Task: estimate the r²SCAN result for Mn6O7 in P-1.
Answer: max. atomic moment 4.05 Bohr magnetons, spontaneous magnetization 0.00 T and E(lowest non-FM order) − E(FM) -69 meV per magnetic atom

Q: What does r²SCAN+rVV10 give for Zn5(ClO4)(NO3)9 in P1?
A: The E_f is -0.6 eV/atom.

Task: estimate the r²SCAN+rVV10 result for Tl3Cl5 in P-42m.
Answer: volume per atom 37 Å3/atom

Q: What does vdW-DF-cx give for PaBa2N2 in P-3m1?
A: The net magnetization is 0.0 μB per atom.

Task: estimate the r²SCAN+U result for Mn2NiLiF7 in P-1 (remark: the magnetic order is undecided).
Answer: max. atomic moment 4.23 Bohr magnetons and E(lowest non-FM order) − E(FM) -14 meV per magnetic atom

Task: estimate the r²SCAN+D4 result for δ-Sb2Te.
Answer: density 6.42 g/cc, energy relative to competing phases 7 meV/atom and N(EF) 0.06 per eV per atom

Q: What does r²SCAN+U give for LiNiO2 (lithium nickel oxide) in C2/m?
A: The E(lowest non-FM order) − E(FM) is -6 meV per magnetic atom.

Task: estimate the r²SCAN result for SnSrS2 in P2_1/c.
Answer: optical dielectric constant calculated with r2SCAN 7.54

Q: What does r²SCAN give for Sn3Pd2La3 in Cmcm?
A: The calculated bandgap is 0.0 eV.

Q: What does r²SCAN give for La8Te3I8 in R-3m?
A: The net magnetization is 0.0 μB per atom.

Q: What does r²SCANh give for HgLi2GeO4 in I-42m?
A: The volume per atom is 12 Å3/atom.

Task: estimate the G0W0@HSE06 result for RbCdBr3 (rubidium cadmium bromide) in Pm-3m (start: HSE06).
Answer: lowest direct HSE06+G0W0 bandgap 3.98 eV and G0W0 offset of the lowest direct gap above the band gap (HSE06 starting point) 0.78 eV

Q: What does r²SCAN+U fit to orders, mean field give for MnF3 (manganese(III) fluoride) in C2/c?
A: The mean-field TC from exchange constants fitted to the energies of magnetic configurations is 213 K.

Q: What does optB86b-vdW give for SnP2S6 in R3?
A: The density is 3.05 g/cc and the energy relative to competing phases is -17 meV/atom.

Task: estimate the r²SCAN+U+rVV10 result for V4Na2O9 in P4/n.
Answer: density 3.38 g/cc and energy relative to competing phases 89 meV/atom

Q: What does r²SCANh give for antifluorite Li2S in Fm-3m?
A: The calculated Eg^dir is 5.55 eV, the density is 1.66 g/cc and the energy relative to competing phases is -798 meV/atom.
In the lab, Li2S (Fm-3m) shows a density of 1.63 g/cm³ (fluorite, X-ray).

Q: What does GGA-PBE give for K2Au2TeS in P-62m?
A: The density is 5.49 g/cc, the energy relative to competing phases is 54 meV/atom, the cohesive energy of the solid is 2.90 eV/atom and the N(EF) is 0.018 per eV per atom.

Q: What does HSE give for perovskite strontium germanate?
A: The calculated bandgap is 2.1 eV.
When it is measured, the band gap is 2.7 eV (cubic perovskite).

Q: What does HSE give for CuMg2GaS4 in Pc?
A: The calculated bandgap is 3.1 eV.

Q: What does r²SCAN+D4 give for Si3H3N2Cl7 in P1?
A: The lattice energy UL is 78.1 kJ/mol.

Q: What does r²SCAN+U give for CdZn2V6O12 in C2/c?
A: The volume per atom is 11 Å3/atom.

Q: What does r²SCAN+rVV10 give for Li3AlS3 in P1?
A: The E_f is -1.4 eV/atom.

Q: What does r²SCAN+rVV10 give for TaI3Br in P-1?
A: The density is 6.10 g/cc, the energy relative to competing phases is 11 meV/atom and the cohesive energy of the solid is 3.50 eV/atom.

Q: What does r²SCAN+rVV10 give for CuCd2O2Cl2 in I4/mmm?
A: The net magnetization is 0.0 μB per atom.

Q: What does GGA-PBE give for TlAu5K3 in Imma?
A: The net magnetization is 0.0 μB per atom.

Task: estimate the r²SCAN+rVV10 result for CrBrCl in Pmn21.
Answer: volume per atom 24 Å3/atom

Task: estimate the r²SCAN+rVV10 result for RuMg2LaO6 in R-3.
Answer: density 4.89 g/cc and cohesive energy of the solid 5.69 eV/atom

Q: What does r²SCAN give for Ni4MgSr3Na8F24 in P1?
A: The theoretical gravimetric energy density (Na-ion cathode) is 913 Wh/kg.

Task: estimate the r²SCAN+rVV10 result for BaTl2Pb in P4/mmm (no spin).
Answer: volume per atom 32 Å3/atom

Q: What does HSE give for PdGeI4 in I4/mcm?
A: The calculated bandgap is 1.1 eV.

Task: estimate the r²SCAN+U result for Fe2NiO2F4 in P4_2/mnm.
Answer: density 4.64 g/cc

Q: What does r²SCAN+rVV10 give for Bi4Cd3Ba2 in Cmce?
A: The net magnetization is 0.0 μB per atom.